DFT results

Sr₂TiZrO₆ (#123) by TPSS → V/N 13 Å^3/atom
NaGa₄ (#139) by PBEsol → V/N 20 Å^3/atom; vs measured: volume = 19.96 Å³/atom (diffraction)